Calculated properties

We ran hybrid DFT (HSE06) on orthorhombic BeSi4O9 (No. 39) and found that its calculated band-gap energy is 7.63 eV.
When Ca2Y8Th2C15 (P2/m) is calculated with DFT (PBEsol), the average volume per atom is 16.0 Å³/atom.
When Ta2C (P63mc) is calculated with r2SCAN, harmonic, the r2SCAN-calculated lowest optical vibrational frequency at Γ (minus sign for imaginary modes) is 35 cm-1, the ω_max(Γ) (r2SCAN, no LO-TO splitting) is 663 cm-1, the lowest phonon frequency at cell-doubling wave vectors from r2SCAN (negative values denote imaginary modes) is 21 cm-1, the r2SCAN most negative phonon frequency (0 if no imaginary modes) is 0 cm-1, the maximum phonon wavenumber at the r2SCAN level is 687 cm-1 and the phonon DOS centroid (r2SCAN) is 318 cm-1.
We ran r2SCAN+U on alpha-HfMo2O8 and found that its E_f is -2.45 eV atom⁻¹.
We ran DFT (r2SCAN) on the (10-2) surface of Ti8TaW11N20 (Pm) and found that its surface energy is 2.83 J/m².
We ran DFT (r2SCAN) on NiP2 (C2/c) and found that its calculated band-gap energy is 0.00 eV. Measurements on NiP2 (monoclinic, C2/c) find a band gap of 0.5 eV (polycrystal, thermal gap extrapolated to 0 K, resistivity vs temperature).
We ran hybrid DFT (HSE06) on cubic Be4N2S (No. 227) and found that its calculated band-gap energy is 4.66 eV.
When LiMgSbO4 (I-4) is calculated with r2SCAN0, the calculated band-gap energy is 5.87 eV.
When triclinic CsSc22C17 (No. 2) is calculated with DFT (r2SCAN), the magnetic moment is 0.00 μB/atom.
We ran DFT (r2SCAN) on tetragonal Sc2GeSe (001) (No. 141) and found that its work function Φ is 4.12 eV.
When tetragonal Ta14AuS2 (No. 139) is calculated with DFT (r2SCAN), the shear elastic modulus is 48 GPa and the elastic modulus (E) is 132 GPa.
We ran DFT (r2SCAN) on monoclinic GaAl4P5 (No. 4) and found that its E_f is -0.69 eV atom⁻¹.
We ran HSE06+D3 on hexagonal W3B2S9 (No. 189) and found that its calculated band-gap energy is 1.08 eV.
We ran DFT (r2SCAN) on rhombohedral Ta2Mo2O11 (No. 166) and found that its E_f is -2.56 eV atom⁻¹.
We ran DFT (r2SCAN) on rhombohedral SrCa4Ni18 (No. 160) and found that its calculated band-gap energy is 0.00 eV.
When monoclinic Na2Ba2(O2)3 (No. 12) is calculated with DFT (r2SCAN), the average volume per atom is 15.3 Å³/atom.
When tetragonal Cs2Ba25Ti2O28 (No. 107) is calculated with hybrid DFT (HSE06), the calculated band-gap energy is 0.00 eV.
When Pd9Zn9Si2 (I4mm) is calculated with DFT (r2SCAN), the E_f is -0.51 eV atom⁻¹.
We ran r2SCAN+rVV10 on rhombohedral CsNi2Te3 (No. 166) and found that its average volume per atom is 29.6 Å³/atom.
When rhombohedral BeSnF6 (No. 148) is calculated with DFT (r2SCAN), the calculated density is 4.57 g/cm3, the decomposition energy (negative if stable) is 45 meV atom⁻¹ and the crystal binding energy relative to isolated atoms is 4.45 eV atom⁻¹.
We ran a hybrid's calculation of manganese's light (HSE06 ΔSCF on r2SCAN+U's structure, scaled to measurement) on cubic CaY2O4 (No. 227) and found that its luminescence energy of divalent manganese is 2.54 eV.
When cubic LiLa4Ni (111) (No. 216) (NM calculation) is calculated with DFT (r2SCAN), the surface energy is 0.72 J/m².
When orthorhombic Ra2Ga2Se5 (No. 61) is calculated with hybrid DFT (HSE06), the calculated band-gap energy is 2.56 eV.
When rhombohedral CoBe3Zn2 (No. 166) is calculated with DFT (r2SCAN), the shear elastic modulus is 106 GPa and the elastic modulus (E) is 255 GPa.